Crystal, Space group, System, Functional, Remark, Result, experiment
ScAg2, -, "(100) thin film, approximately 7 Å thick", DFT-PBE, -, workfunction 3.61 eV, -
BaHfN2, R3m, "(11-20)-oriented surface, 5.5 Å thick film", optB88-vdW, -, ionization potential 2.29 eV, -
Bi3SbTe6, Pm, -, r2SCAN0, -, theoretical VBM–CBM gap 1.41 eV, -
vacancy-ordered double perovskite cesium hexachlorostannate, Fm-3m, "(111)-oriented surface, 12.4 Å thick film", DFT (LDA), -, theoretical VBM–CBM gap 2.24 eV, "bulk Cs2SnCl6 (vacancy-ordered double perovskite, Fm-3m): band gap = 3.9 eV"
ordered Ga0.5Al0.5As, P3m1, "(11-20)-oriented surface, 8.0 Å thick film", DFT-PBEsol, -, ionization potential 5.39 eV, -
tantalum monoboride, Cmcm, "(001)-oriented surface, 9.4 Å thick film", WC, -, workfunction 3.67 eV, TaB (Cmcm): work function = 2.89 eV
YZn5, P6/mmm, "Lu_Y, 16.7% Lu doping", DFT-PBE, -, density of states N(E) averaged over approximately E_F ± 0.4 eV 0.331 states/eV per atom, -
GeSi2, P3m1, "Bi_Ge (site 1 of 4), sublattice concentration 1/12", DFT-PBEsol, doubtful: it includes the strain energy of another functional's geometry, substitution energy 1.56 eV, -
ZnI2O6, P3, "sheet, 1 layer", HSE06@PBE, -, theoretical VBM–CBM gap 4.91 eV, "bulk ZnI2O6 (P21): optical gap = 3.9 eV (at room temperature, by optical absorption)"
titanium monosilicide, Cmmm, "H_i^{0}, 32 atoms/cell", RPBE, -, density of states N(E) averaged over approximately E_F ± 0.4 eV 0.584 states/eV per atom, -
HfPtS4, P2/m, "sheet, 2 layers", PBE+D3(BJ), -, theoretical VBM–CBM gap 0.99 eV, -
ordered Mg0.5Zn0.5O, R-3m, "(11-20)-oriented surface, 6.1 Å thick film", MACE-MPA-0+D3(BJ) (machine-learned potential), -, surface formation energy 2.14 J m-2, -
NaH2AlCO5, Imma, -, DFT (LDA), -, cell parameter a 5.536 Å; lattice parameter b 6.613 Å; lattice parameter c 10.14 Å, "a = 5.585, b = 6.759, c = 10.425 Å (diffraction, on the paper's own axes)"
thortveitite (Sc2Si2O7), C2/m, "(110) surface, 10.2 Å film", DFT-PBE, -, conduction band minimum below the vacuum level 2.97 eV, -
ordered InP0.6As0.4, Cm, "V_P^{0} (site 1 of 2), 30 atoms/cell", hybrid DFT (HSE06), doubtful, total spin magnetic moment of the cell 0.500 μB; maximum site-projected spin moment 0.091 μB, -
In2AlP3, Cc, -, DFT-PBEsol, -, atomic volume 23.5 Å³ per atom, -
zinc oxide, -, -, HSE06@PBE, -, theoretical VBM–CBM gap 2.57 eV, "band gap = 3.3 eV (adamantine, 300 K)"
zirconia, -, "(001) thin film, thickness ≈ 14 Å, Se substituted for the outermost O", vdW-DF-cx, -, conduction band minimum below the vacuum level 4.60 eV, -
Y2Ni2BiSb, R3m, "(11-20)-oriented surface, 4.5 Å thick film", BLYP, doubtful: it includes the strain energy of another functional's geometry, surface formation energy 0.89 J m-2, -
ordered BiOI0.5Br0.5, Pmn21, -, DFT (LDA), -, theoretical VBM–CBM gap 1.88 eV, "BiOI0.5Br0.5 (alloy, P4/nmm): band gap = 1.86 eV (optical absorption edge)"
ordered Ga1.5Al0.5O3, Cm, -, SevenNet-0 (machine-learned potential), -, atomic volume 10.6 Å³ per atom, -
Pb2SnS3, P21/m, "(010)-oriented surface, 8.4 Å thick film", TPSS, -, conduction band minimum below the vacuum level 3.15 eV, -
Pt2CuAl6, P-3m1, "Cu_i^{0}, 36 atoms/cell", DFT (r2SCAN), doubtful, density of states N(E) averaged over approximately E_F ± 0.4 eV 0.294 states/eV per atom, -
Sn3GeSi2N8, Pm, -, PBE+D3, -, theoretical largest eigenvalue gap in the neighborhood of the Fermi level 1.311 eV; theoretical energy of the lowest unoccupied state relative to the highest occupied state 1.311 eV, -
Na2LiSn, P63/mmc, -, DFT (LDA), -, density of states N(E) averaged over approximately E_F ± 0.2 eV 0.751 states/eV per atom; Hill-averaged shear modulus G_H 9.11 GPa; Hill-averaged Young's modulus 24.00 GPa; elastic stiffness coefficient c11 33.59 GPa; elastic stiffness coefficient c12 19.41 GPa; elastic stiffness coefficient c13 13.44 GPa, -
TiPdSi2, Pmn21, "(100) surface, 3.9 Å film", optB88-vdW, -, density of states N(E) averaged over approximately E_F ± 0.2 eV 0.826 states/eV per atom, -
TiIrSi2, Pmn21, "(100) surface, 7.9 Å film", DFT-PBE, -, workfunction 4.68 eV, -
Hf5Si3N, P63/mcm, "vanadium atom occupying a Hf lattice site (8-fold site), sublattice concentration 1/20", DFT-PBE, -, density of states N(E) averaged over approximately E_F ± 0.4 eV 0.364 states/eV per atom, -
MnS2, Fd-3m, "(001) surface, 7.0 Å film", DFT-PBEsol, -, surface formation energy 0.60 J m-2, -
Fe2TeO6, P42/mnm, "(001) surface, 13.4 Å film", DFT-PBE, not the ground state, workfunction 5.36 eV, -
ordered Sb2Se1.5Te1.5, P-1, "(110)-oriented surface, 10.5 Å thick film", DFT-PBE, doubtful: it includes the strain energy of another functional's geometry, surface formation energy 0.24 J m-2, -
Zr6FeS2, P-62m, -, MACE-MPA-0 (machine-learned potential), -, E_f -0.72 eV per atom, -